DFT results

[r2SCAN meta-GGA] NiMgSi (100) (space group P4/nmm), slab thickness = 5.8 Å: mean distance to the nearest neighbour = 2.387 Å, distance between the film's outermost nuclei = 4.197 Å, shortest distance between two atoms = 2.217 Å
[r2SCAN meta-GGA] IrRu3 (space group Pmmn): lattice constant a = 4.293 Å, lattice constant b = 5.431 Å, lattice constant c = 4.708 Å, density = 14.99 g/cm³, mean distance to the nearest neighbour = 2.656 Å, shortest distance between two atoms = 2.653 Å
[DFT (PBEsol)] TiAg2MgS4 (space group I-4): elastic constant C13 = 59.53 GPa, elastic constant C33 = 75.28 GPa, elastic constant C44 = 14.22 GPa, Poisson's ratio (Hill average) = 0.413, longitudinal speed of sound in a polycrystal = 4.542 km/s, transverse speed of sound in a polycrystal = 1.745 km/s
[mBJ] MgCu2TiS4 (space group I-4) (remark: doubtful): electron effective mass = 1.61 electron masses
[r2SCAN meta-GGA] Y2NBi (space group P4/nmm): volume = 23.4 Å³ per atom
[WC] Ag3Sc3Mg2 (space group P-1), neutral Ag_Sc (next to 6 Ag, 4 Mg and 4 Sc), calculated in a cell of 32 atoms: density of states within about 0.4 eV of the Fermi level = 0.806 states/eV per atom
[r2SCAN meta-GGA] In2ZnAg9 (space group P4/mmm), neutral In_Ag (site 3 of 4), calculated in a cell of 24 atoms: density of states within about 0.4 eV of the Fermi level = 0.264 states/eV per atom
[DFT (PBEsol)] SrSi7P10 (space group P1), Ge_P (site 3 of 10), 1 out of 20: substitution energy = 1.36 eV
[r2SCAN meta-GGA] Y5SiSe4 (space group I4/m): volume = 24.3 Å³ per atom
[r2SCAN meta-GGA] L12 Ni3Mn, Mo_Ni, 16.7% Mo doping (remark: doubtful: the average over energy may be far from the value at the Fermi level itself, and can even change the other way): density of states within about 0.4 eV of the Fermi level = 0.650 states/eV per atom, spin polarisation near the Fermi level = -44.82 %
[HSE06 hybrid DFT] Sn2GaLa6 (space group P-62m): density of states within about 0.2 eV of the Fermi level = 0.835 states/eV per atom
[DFT (PBEsol)] TaZr3Si2 (110) (space group Fmm2), slab thickness = 9.0 Å: density of states within about 0.2 eV of the Fermi level = 0.798 states/eV per atom
[rVV10] Co2Te2ClBr (space group Pmm2): spin polarisation near the Fermi level = -4.27 %, largest spin moment on one atom = 0.079 μB
[DFT (PBEsol)] Hg2MgSSe2 (010) (space group Cmc21), slab thickness = 10.9 Å: surface energy = 0.28 J/m²
[r2SCAN meta-GGA] Zn4Pd2Ba3 (space group C2/m): density of states within about 0.4 eV of the Fermi level = 0.616 states/eV per atom
[PET-OMat-S (machine-learned potential)] PbSnSi4CGe5 (space group R3): elastic constant C44 = 32.96 GPa, highest zone-centre vibration of the computed cell = 577.8 cm⁻¹, Poisson's ratio (Hill average) = 0.269, longitudinal speed of sound in a polycrystal = 4.672 km/s, transverse speed of sound in a polycrystal = 2.627 km/s, elastic Debye temperature = 310.6 K
[PET-MAD-S 1.6 (machine-learned potential)] ZrHf3N2 (space group C2/m), neutral V_Zr, 36-atom supercell, referenced to the pure elements: formation energy = 3.22 eV
[DFT-LDA] rhombohedral perovskite lanthanum aluminium oxide: calculated widest gap near the Fermi level = 3.773 eV, calculated gap between filled and empty levels = 3.773 eV; vs observed: band gap = 5.6 eV (single crystal, optical measurement)
[r2SCAN meta-GGA] CaSrBa2 (110) (space group F-43m), slab thickness = 9.9 Å: work function = 2.51 eV
[DFT (PBEsol)] BaCuSeF (space group P4/nmm), (100) surface, 4.2 Å film: electron affinity = 2.66 eV
[HISS] TbKS2 (space group R-3m) (remark: doubtful: the k-points may have missed a band edge, or a crossing of bands): calculated band gap = 3.56 eV
[r2SCAN meta-GGA] Ag2TeI6 (space group P-31m), atomically thin sheet, 1L nanosheet: electron affinity = 4.21 eV
[DFT (PBEsol)] Cr3Si-type SnMo3, Lu_Mo, 1 out of 24: substitution energy = -0.02 eV
[r2SCAN meta-GGA] Mo5Nb4 (space group I4/mmm), Zr_Nb, 1 out of 12: lattice constant a = 9.678 Å, lattice constant c = 3.207 Å, mean distance from the doped site to its 14 nearest neighbours = 3.014 Å, change in volume per atom = 0.701 %